{"formula": "V4O5", "sg": "P4_1", "xc": "r2SCAN+U", "bulk modulus K [GPa]": 165}
{"formula": "Cs2HgO2", "sg": "I4/mmm", "xc": "r²SCAN", "bulk modulus K [GPa]": 25}
{"formula": "InSn2Sb", "sg": "I-42d", "xc": "r2SCAN+rVV10", "bulk modulus K [GPa]": 42}
{"formula": "CaFeO2", "sg": "P21/m", "xc": "r2SCAN+U", "bulk modulus K [GPa]": 128}
{"formula": "AcFe4Al8", "sg": "I4/mmm", "xc": "r²SCAN", "bulk modulus K [GPa]": 102}
{"formula": "Y4InN5", "sg": "I4/m", "xc": "r²SCAN", "bulk modulus K [GPa]": 168}
{"formula": "Cu2HgO3", "sg": "C2/c", "xc": "r²SCAN", "bulk modulus K [GPa]": 54}
{"formula": "Y12MnCo4Pb", "sg": "Immm", "xc": "r²SCAN", "bulk modulus K [GPa]": 55}
{"formula": "Ba2Ni2O5", "sg": "R-3m", "xc": "r2SCAN+U", "bulk modulus K [GPa]": 90}
{"formula": "CoPt4Al3", "sg": "I4/mmm", "xc": "r²SCAN", "bulk modulus K [GPa]": 210}
{"formula": "Cr3Be3C", "sg": "Fd-3m", "xc": "PBEsol", "bulk modulus K [GPa]": 234}
{"formula": "Sb2O3F4", "sg": "C2/c", "xc": "r²SCAN", "bulk modulus K [GPa]": 36}
{"formula": "Mn2Co3Ir", "sg": "P3m1", "xc": "r²SCAN", "bulk modulus K [GPa]": 176}
{"formula": "FeSi2O6", "sg": "C2", "xc": "r2SCAN+U", "bulk modulus K [GPa]": 33}
{"formula": "MnZn2As2", "sg": "Ibam", "xc": "r²SCAN", "bulk modulus K [GPa]": 41}
{"formula": "YCoSn", "sg": "P4/nmm", "xc": "r²SCAN", "bulk modulus K [GPa]": 76}
{"formula": "LiBa3RuO6", "sg": "R-3c", "xc": "r²SCAN", "bulk modulus K [GPa]": 94}
{"formula": "SiS", "sg": "Pmna", "xc": "r2SCAN+rVV10", "bulk modulus K [GPa]": 33}
{"formula": "Zr2Mn3Fe", "sg": "Ama2", "xc": "r²SCAN", "bulk modulus K [GPa]": 85}
{"formula": "La2Pd3Cu2", "sg": "Cmcm", "xc": "r²SCAN", "bulk modulus K [GPa]": 93}
{"formula": "LiMg2NiO4", "sg": "C2/m", "xc": "r2SCAN+U", "bulk modulus K [GPa]": 155}
{"formula": "Ba2HgSb2", "sg": "Ibam", "xc": "r²SCAN", "bulk modulus K [GPa]": 33}
{"formula": "allabogdanite (Fe2P)", "sg": "Pnma", "expt.": "Fe2P (P-62m): bulk modulus 165 GPa (powder)", "xc": "r²SCAN", "bulk modulus K [GPa]": 212}
{"formula": "MnFeAs", "sg": "P-62m", "xc": "r²SCAN", "bulk modulus K [GPa]": 85}